SiC (space group P3m1), +1.5% biaxial strain in the (11-20) plane
functional: Tersoff (force field)
remark: without LO-TO splitting
ω_max(Γ): 980 1/cm
measured: unstrained SiC (3-layer polytype, F-43m): highest zone-centre phonon = 795 cm⁻¹ (Raman)